Computed values

As measured, unstrained Mg2SiO4 (forsterite, Pnma) has an optical gap of 7.5 eV (single crystal, onset of absorption, possibly excitonic, band gap may be higher, optical transmission). We ran evGW0@r2SCAN on Mg2SiO4 (P-3m1) ((0001)-plane biaxial strain: +1%) and found that its calculated VBM–CBM gap is 7.97 eV. When CeFeGe3 (I4mm) (P = 5 GPa) is calculated with DFT (PBEsol), the lowest zone-center optical phonon frequency (negative if imaginary) is 114.0 1/cm. We ran MACE-MPA-0 (machine-learned potential) on Pt5Ag (P4/mmm) and found that its lowest zone-center optical phonon frequency (negative if imaginary) is 42.28 1/cm. When AgS2 (Pa-3) is calculated with DFT (PBEsol), the calculated VBM–CBM gap is 0.00 eV. When Lu4CNO2 (I4/mmm) is calculated with hybrid DFT (HSE06), the calculated VBM–CBM gap is 0.00 eV. We ran PET-OMat-S (machine-learned potential) on Cu2ZnGeSe3Te (Cm) and found that its mean atomic volume is 23.8 A^3/atom. We ran DFT (PBEsol) on CdIn4P4Se (R3m) (+2.4% shear strain between [1-100] and [11-20]) and found that its lowest zone-center optical phonon frequency (negative if imaginary) is 31.35 1/cm. We ran DFT-LDA on CdZrO3 (Pnma) (remark: doubtful: it includes the strain energy of another functional's geometry) and found that its ΔE_f is -2.78 eV atom⁻¹. When In2AsSb (C2/m) is calculated with PET-MAD-S 1.6 (machine-learned potential), the mean atomic volume is 25.5 A^3/atom. We ran LAK on CaMoAsO6 (P312) (at the lattice parameters of BaMoAsO6) and found that its calculated VBM–CBM gap is 0.00 eV. When AsNO (Cc) is calculated with SevenNet-l3i5+D3(BJ) (machine-learned potential), the mean atomic volume is 14.9 A^3/atom. Measurements on CdZn3Se4 (alloy, F-43m) find a band gap of 2.46 eV (film, 15 K, photoluminescence). When CdZn3Se4 (R3m) (+2.4% biaxial strain in the (11-20) plane, other dimensions held) is calculated with hybrid DFT (HSE06), the calculated E_g^dir is 1.621 eV, the E_strained − E_unstrained is 11.56 meV per atom and the average in-plane normal stress (+ tensile, − compressive) is 2.984 GPa. When ZnZr3N (Pmmm) is calculated with DFT (r2SCAN), the mean atomic volume is 17.7 A^3/atom. We ran HSEsol on ordered Ba0.5Ca0.5Y2 (P4/mmm) and found that its mean density of states in a window of roughly ±0.2 eV centred on E_F is 1.562 states/eV per atom. We ran DFT (PBEsol) on MoRu2 (I4/mmm) and found that its bulk resistivity × MFP, basal plane is 4.000 10⁻¹⁶ Ω m² and its ρλ along the c-axis is 5.206 10⁻¹⁶ Ω m². When AlB4N5 (I-4m2) (at 2.5 GPa) is calculated with DFT (r2SCAN), the mean atomic volume is 6.6 A^3/atom. When Sr2LaSi6 (P6/mmm) is calculated with OFR2 (remark: doubtful), the mean density of states in a window of roughly ±0.2 eV centred on E_F is 0.554 states/eV per atom. When Hf2PtSe3STe2 (Cm) ((001)-plane biaxial strain: +3%, cell clamped out of plane) is calculated with r2SCAN+D3(BJ), the mean nearest-neighbour distance is 2.599 Å, the min. Te–1NN distance is 2.688 Å and the longest Te–neighbour distance in the first coordination sphere is 2.951 Å. Experimentally, unstrained V (Im-3m) has a resistivity of 20 μΩ cm (293 K). When V (Im-3m) (uniaxially strained by +0.75% along [111]) is calculated with DFT (r2SCAN) (remark: doubtful), the resistivity ρ at 300 K is 31.3 μΩ cm. When CdIn2S4 (I-42m) (at the lattice parameters of CdIn2Se4) is calculated with DFT (PBEsol), the lowest zone-center optical phonon frequency (negative if imaginary) is 68.01 1/cm. We ran hybrid DFT (HSE06) on Al5P3Bi2 (R3m) and found that its mean atomic volume is 24.6 A^3/atom. When La4Te3SeCl4 (Fmm2) is calculated with r2SCAN+D3(BJ), the ΔE_f is -2.27 eV atom⁻¹. We ran DFT (PBEsol) on BaSr2CaTe4 (P2/m) and found that its hole conductivity effective mass (directional harmonic mean) is 0.355 m0, its shear modulus (VRH average) is 21.05 GPa, its Hill-averaged Young's modulus is 52.78 GPa, its polycrystalline Poisson's ratio ν (Hill average) is 0.254 and its longitudinal wave velocity of the polycrystalline aggregate is 3.598 km s⁻¹. We ran DFT (PBEsol) on Na2CdZn3AlGaO8 (P1) and found that its θ_D from elastic constants is 394.7 K.